Calculated properties

At the GLLB-SC level, MoWSe4 (P-6m2, hexagonal) shows a theoretical direct band gap of 1.646 eV. In the lab, MoWSe4 (alloy, P63/mmc) shows a smallest direct gap of 1.56 eV (optical absorption at room temperature).